formula & space group & case & method & result & observed \\
\hline
As$_7$Mn$_6$Ni$_{16}$ & Fm$\bar{3}$m & - & r²SCAN & volume 12.3 Å³ per atom & volume 12.77 Å³/atom (diffraction) \\
Sc2SeS2 & Immm & - & HSE & lattice thermal conductivity in its best direction at 300 K by the Boltzmann equation in HSE06 12.42 W/(m K) & - \\
GaO$_3$Sc & R$\bar{3}$ & - & a fit to the RPA's screening (on r²SCAN's bands) & inverse range of the screening 1.48 Å⁻¹ & - \\
rock-salt HgTe & - & - & r²SCAN+rVV10 & shear modulus 19 GPa; Young's modulus 53 GPa & HgTe (F-43m): shear modulus 14.7 GPa, Young's modulus 39.4 GPa (290 K, Hill average from single-crystal stiffnesses) \\
orthorhombic GaNdO$_3$ & - & - & HSE & density 7.53 g/cm³; energy above competing phases 21 meV/atom & density 7.57 g/cm³ (orthorhombic, single crystal) \\
tetragonal Mo5Si3 & I4/mcm & - & r²SCAN+rVV10, from the optical spectrum & plasma energy of the free electrons 3.44 eV & - \\
GeInTe & R$\bar{3}$m & - & r²SCAN+rVV10 & free path beyond which half of the heat is carried at 300 K by the Boltzmann equation in r2SCAN 85.8 nm; share of the heat-carrying phonons' scattering that is by four-phonon collisions at 300 K by the Boltzmann equation in r2SCAN 17.0 % & - \\
Ca2InTaO6 & P21/c & - & HSE & energy of formation -2.78 eV per atom & - \\
Cu$_3$SSe$_2$ & Cmcm & - & r²SCAN & energy of formation -0.24 eV per atom & - \\
GeHf & Cmcm & - & r²SCAN & volume 18.1 Å³ per atom & - \\
STi$_3$ & Cmcm & - & r²SCAN & spin polarisation of the current, negative for the minority spin 0.00 %; lowest plasma frequency of any direction 2.36 eV; highest plasma frequency of any direction 2.53 eV; resistivity times mean free path 20.0 10⁻¹⁶ Ω m²; resistivity times mean free path, along the best axis 18.8 10⁻¹⁶ Ω m²; resistivity times mean free path, along the worst axis 20.9 10⁻¹⁶ Ω m² & - \\
Mg$_2$N$_3$Nb & Cmc2$_1$ & - & r²SCAN & energy of formation -1.20 eV per atom & - \\
Ca$_2$N$_4$PbSi & I$\bar{4}$2m & - & HSE & computed least direct gap 1.66 eV & - \\
AsBO$_5$Sr & P3$_1$ & (10$\bar{1}$0) face & r²SCAN & surface energy 0.63 J/m² & - \\
rhombohedral Al$_4$C$_3$ & - & - & fully quasi-harmonic phonons in HSE06 (with r²SCAN's k-mesh correction) & mean linear thermal expansion at 300 K in the full quasi-harmonic approximation by HSE06 5.7 10⁻⁶/K & - \\
N$_2$SiZn & Pna2$_1$ & temperature: 300 & Boltzmann equation in PET-MAD, on a structure that the potential relaxed and DFT didn't & mean lattice thermal conductivity at 300 K by the Boltzmann equation in a learned potential 50.05 W/(m K); lattice thermal conductivity in its best direction at 300 K by the Boltzmann equation in a learned potential 50.68 W/(m K); lattice thermal conductivity in its worst direction at 300 K by the Boltzmann equation in a learned potential 48.96 W/(m K); ratio of the best direction's lattice thermal conductivity to the worst's at 300 K by the Boltzmann equation in a learned potential 1.04; mean lattice thermal conductivity with one isotope of each element at 300 K by the Boltzmann equation in a learned potential 51.92 W/(m K); mean width of the phonons, as a share of their frequency, at 300 K by the Boltzmann equation in a learned potential 0.77 % & - \\